{"formula": "half-Heusler titanium nickel tin", "xc": "BEEF-vdW", "bulk elastic modulus [GPa]": 119, "measured": "bulk modulus = 124.9 GPa"}
{"formula": "bromargyrite (silver(I) bromide)", "xc": "OFR2", "cell parameter a [angstrom]": 5.698, "measured": "a = 5.76 Å"}